First-principles data

crystal & functional & volume [Å³/atom] & lab value \\
\hline
orthorhombic Bi2Se3 & PBEsol & 27.4 & volume 28.11 Å³/atom (diffraction) \\